Computed values

Q: What does DFT (LDA) give for CdSbP (C2, No. 5) (ε_[100] = +1.5%, uniaxial)?
A: The volume is 25.5 Å³ per atom.

Task: estimate the MACE-MPA-0 (machine-learned potential) result for Ti5Pt (Cmmm, No. 65).
Answer: bulk modulus 126 GPa

Task: estimate the hybrid DFT (HSE06) result for NiNb2O6 (C2/m).
Answer: volume 12.1 Å³ per atom
In experiments on NiNb2O6 (Pbcn), the volume is 11.09 Å³/atom (diffraction).

Q: What does PET-OMat-S (machine-learned potential) give for MgCuAgSiSe4 (I-4)?
A: The bulk modulus is 55 GPa.

Task: estimate the HSE06+D3 result for AlAsSnSe (P3m1, No. 156).
Answer: calculated smallest direct gap 1.269 eV

Q: What does DFT (LDA) give for NbH (Cccm, No. 66)?
A: The volume is 10.0 Å³ per atom.

Task: estimate the DFT (PBEsol) result for Zr3NbCN3 (Amm2, No. 38).
Answer: density of states within about 0.2 eV of the Fermi level 0.326 states/eV per atom, shear modulus (Hill average) 171.6 GPa, Young's modulus (Hill average) 425.4 GPa, Poisson's ratio (Hill average) 0.240, longitudinal speed of sound in a polycrystal 8.186 km/s and transverse speed of sound in a polycrystal 4.789 km/s

Q: What does DFT (r2SCAN) give for InAl4N2P3 (R3m, No. 160) (biaxially strained by +3% in the (10-10) plane, cell otherwise fixed) (remark: without LO-TO splitting)?
A: The top optical phonon is 678 cm⁻¹.

Q: What does PET-MAD-S 1.6+D3(BJ) (machine-learned potential) give for Cs2PbH4 (I4/mmm, No. 139)?
A: The volume is 22.8 Å³ per atom.

Task: estimate the PET-OMat-S (machine-learned potential) result for Sc3Co6AlIn2 (C2/m, No. 12).
Answer: lowest optical phonon at the zone centre (negative if imaginary) 92.36 cm⁻¹

Task: estimate the DFT (PBEsol) result for CoPdCu2N (P4/mmm, No. 123) (-1.5% equibiaxial strain in (001)).
Answer: spin polarisation near the Fermi level -63.72 %, largest spin moment on one atom 1.248 μB and mean in-plane stress, positive in tension -5.258 GPa

Q: What does DFT (PBEsol) give for VIrO4 (Cmmm, No. 65)?
A: The lowest optical phonon at the zone centre (negative if imaginary) is -64.02 cm⁻¹.

Task: estimate the DFT (r2SCAN) result for Pb3Hg2ZnS6 (P3m1, No. 156).
Answer: mean electron mass 0.19 electron masses

Q: What does hybrid DFT (HSE06) give for LaNiO2 (P4/mmm, No. 123) (-1.6% equibiaxial strain in (001))?
A: The density of states within about 0.2 eV of the Fermi level is 0.077 states/eV per atom, the spin polarisation near the Fermi level is 65.85 % and the largest spin moment on one atom is 0.975 μB.

Task: estimate the DFT (PBEsol) result for Sc4Al3N7 (R3m, No. 160) (remark: without LO-TO splitting).
Answer: top optical phonon 737 cm⁻¹

Q: What does DFT (PBEsol) give for ZrRhAs (F-43m)?
A: The static permittivity is 22.7.